First-principles data

formula & symmetry & case & functional & remark & result & observed \\
\hline
hexagonal diamond Si & P63/mmc & at 4 GPa & GGA-PBEsol & - & average volume per atom 19.2 Å³ per atom & Si (Fd-3m) at ambient pressure: volume 20.02 Å³/atom (diffraction) \\
HfTiSi & F-43m & - & PET-OMat-S (machine-learned potential) & without LO-TO splitting & highest optical phonon frequency at Γ 243 cm^-1 & - \\